compound	space group	system	experiment	method	atomic volume [Å³/atom]
KAgSbCl6	C2	-	-	DFT-HSE06	31.7
In3GaP2As2	Amm2	-	-	DFT-PBEsol	25.4
TiVMoCu	F-43m	-	-	DFT-r2SCAN	14.1
Pd$_{3}$NbMg$_{2}$	P4/mmm	-1% (100) biaxial strain	-	DFT-r2SCAN	15.5
Pb$_{3}$GeSi$_{6}$	R3m	-	-	PET-OMat-S (machine-learned potential)	26.6
Al$_{6}$CuTi	P4/mmm	-	-	DFT-HSE06	15.4
ZrLa$_{2}$SrO$_{6}$	R$\bar{3}$	-	-	WC	15.9
Al$_{4}$PdLaGe$_{2}$	R$\bar{3}$m	-	-	DFT-PBEsol	20.1
Mn$_{4}$Fe	I4/m	at 4 GPa	-	MEAM (force field)	12.0
PbIn$_{2}$Br$_{6}$	R3	-	-	vdW-DF3-opt2	32.5
Ta$_{3}$ZrC$_{4}$	I4/mmm	-	-	r2SCAN+D3(BJ)-ATM	11.4
Hg3Sb2BrCl	P1	-	-	HSE06+D3(BJ)	31.7
Bi2Se2Te	Immm	-	Bi2Se2Te (R-3m): volume = 29.43 Å³/atom (diffraction)	r2SCAN+D3(BJ)	33.5
3C-aluminum nitride	-	+1% (001) biaxial strain	unstrained AlN (P63mc): volume = 10.43 Å³/atom (diffraction)	DFT-PBEsol	10.6
Cu3P	P63/mmc	-	Cu3P (P63cm): volume = 12.61 Å³/atom (diffraction)	DFT (LDA)	11.9
In$_{3}$Te$_{4}$	R$\bar{3}$m	-	-	optB86b-vdW	31.0
Zn$_{3}$CdMgS$_{5}$	R3m	-	-	BLYP	23.4
InTi$_{3}$B	Pm$\bar{3}$m	-	-	LAK	16.6
YSc2InN4	I4/mmm	+2% uniaxial strain along [110]	-	DFT-r2SCAN	12.8
HgPb$_{4}$STe$_{4}$	R3m	-	-	DFT (LDA)	38.3
Ir	I4/mmm	-	Ir (Fm-3m): volume = 14.15 Å³/atom (diffraction)	vdW-DF3-opt1	14.7
CdZnSr$_{2}$O$_{2}$Se$_{2}$	Cm	-	-	BEEF-vdW	23.5
ZnBeS$_{2}$	Cm	-	-	DFT-r2SCAN	16.8
Cu2C4N2H4IBr	P1	-	-	r2SCAN+D3(BJ)	14.1